DFT results

Calculations on cubic W (tungsten) (Im-3m) with r2SCAN yield a formation energy per atom of 0.0 eV per atom. In experiments on PdSeO3 (P21/m), the optical gap is 2.71 eV (nanostructure, 2 layers, UV-vis absorption). Calculations on PdSeO3 (C2/m) with G0W0 with the Bethe-Salpeter equation (from r²SCAN) yield a calculated G0W0+BSE optical gap of 1.61 eV, an energy of the lowest-lying direct excitonic state at the G₀W₀+BSE level of 1.61 eV and a calculated Eb of the optical-gap exciton of 0.57 eV.